O4TiV in I-4m2 by PBE+U -> electronic DOS in a window of about ±0.2 eV centered on the Fermi energy 0.607 states/eV per atom, spin polarization around the Fermi energy 100 %, maximum local spin moment 1.122 Bohr magnetons
C3Si5 in Cm, -2.4% equibiaxial strain in (001) by Tersoff (force field) -> mean atomic volume 12.0 A^3/atom
NaLiTa2O6 in R3 by GGA-PBEsol -> hole effective mass mh* harmonically averaged over directions 2.422 m_0
LiHNb2O6 in R3 by PBE0@PBE -> calculated minimum direct band gap 5.809 eV
Cl4HfI4Zr in P2, at the lattice parameters of HfZrBr4Cl4 by GLLB-SC (remark: doubtful) -> electron band mass 0.96 m_0
Co2IrRuSi8 in R3m by WC -> calculated energy band gap 0.00 eV
MnO10SrV3 in P-1 by PBE+U -> cell length a 6.218 angstrom, lattice constant b 7.460 angstrom, unit cell dimension c 9.070 angstrom
Ag3Au3Sb2 in P-6m2 by DFT-LDA (remark: doubtful: it includes the strain energy of another functional's geometry) -> E_f 0.03 eV atom⁻¹
CoNi3Si6Ti2 in Amm2, +3% [001] uniaxial strain by MACE-MPA-0 (machine-learned potential) (remark: doubtful: it relaxed to a cell whose proportions differ from the given one's by over 8%) -> strain-induced change in total energy 4.834 meV atom⁻¹, tension-positive uniaxial stress 3.833 GPa
Al3Ga3N5P in P3m1, -1% [1-100] uniaxial strain by GGA-PBE -> average Poisson strain 0.230 %
GeMnS2 in C2/m, -1% equibiaxial strain in (001) by LDA (VWN)+U -> net spin moment 0.00 μB per atom
Cu3In2O6Sc in C2/m by MACE-MPA-0 (machine-learned potential) -> softest optical mode frequency at q = 0 (negative if unstable) 59.69 1/cm
N2SiZn in P3m1, under 1.5 GPa by GGA-PBE -> softest optical mode frequency at q = 0 (negative if unstable) 163.2 1/cm
GeSi3 in R3m, -2% equibiaxial strain in (0001) by GGA-PBE -> mean atomic volume 20.5 A^3/atom
ilmenite-type O3SiZn by GGA-PBEsol -> mean atomic volume 9.0 A^3/atom; vs lab value: O3SiZn (C2/c): volume 11.05 Å³/atom (diffraction)
N2WZr in P-6m2 by GGA-PBE -> electronic DOS in a window of about ±0.2 eV centered on the Fermi energy 0.215 states/eV per atom, average Fermi velocity 2.774 10⁵ m/s
MoS4W, free-standing 2D crystal, strained +2.25% along both in-plane axes by PET-OMAD-S (machine-learned potential) (remark: without LO-TO splitting) -> highest Γ-point phonon frequency 440 1/cm
Hg2Si2Sr in Imm2 by GGA-PBE -> E_f -0.11 eV atom⁻¹
rutile O2W in P4_2/mnm by GGA-PBE -> mean atomic volume 11.2 A^3/atom; vs lab value: O2W (P21/c): volume 11.09 Å³/atom (diffraction)
Pb2SnTiO6 in P4mm by GGA-PBE (remark: doubtful) -> electron band mass 0.79 m_0
SnGe in Pmma, +2.25% shear strain between [100] and [010] by r²SCAN -> strain-induced change in total energy 1.138 meV atom⁻¹, shear component of the stress tensor 0.557 GPa
GeMg2O6W in R3 by GGA-PBE -> E_f -2.15 eV atom⁻¹
As2IS4Sc in P4/mmm, at the lattice parameters of ScSb2S4I by r²SCAN -> mean NN distance 2.664 angstrom, avg. NN distance at the As site (4 neighbors) 2.545 angstrom
CaO6PbTi2 in Amm2 by GGA-PBE -> calculated minimum direct band gap 2.579 eV